We ran DFT (r2SCAN) on KSb2 (Fd-3m) (same cell size and shape as KBi2) and found that its compression modulus is 21 GPa.
When Ni2Co5Pt3 (P3m1) is calculated with EAM (force field), the compression modulus is 189 GPa.
When Al2O3 (R-3) is calculated with DFT-PBEsol, the compression modulus is 197 GPa. Experimentally, Al2O3 (R-3c) has a bulk modulus of 254 GPa.
When Li2TaPO6 (R3) is calculated with SevenNet-0 (machine-learned potential), the compression modulus is 174 GPa.
When TiMo3N4 (P2/m) is calculated with MACE-MPA-0 (machine-learned potential), the compression modulus is 372 GPa.
When Al3NPAs (P3m1) is calculated with PET-OMat-S (machine-learned potential), the compression modulus is 88 GPa.
When cubic TiC is calculated with DFT-PBEsol, the compression modulus is 270 GPa. In experiments on TiC (Fm-3m), the bulk modulus is 242 GPa (cubic, polycrystal, 293 K).
We ran DFT-PBE on ZrVN2 (P4/mmm) (same cell size and shape as ZrTiN2) and found that its compression modulus is 212 GPa.
We ran DFT-PBEsol on ferrite (Fe) and found that its compression modulus is 218 GPa. Measurements on it find a bulk modulus of 170 GPa (293 K).
When Ca3AsF3 (Pm-3m) is calculated with PET-MAD-S 1.6 (machine-learned potential), the compression modulus is 45 GPa.
We ran SevenNet-l3i5+D3(BJ) (machine-learned potential) on Cd3HgSe2Te2 (P3m1) and found that its compression modulus is 42 GPa.
When InGaTe2 (P4/mmm) is calculated with PBEsol+D3(BJ), the compression modulus is 60 GPa.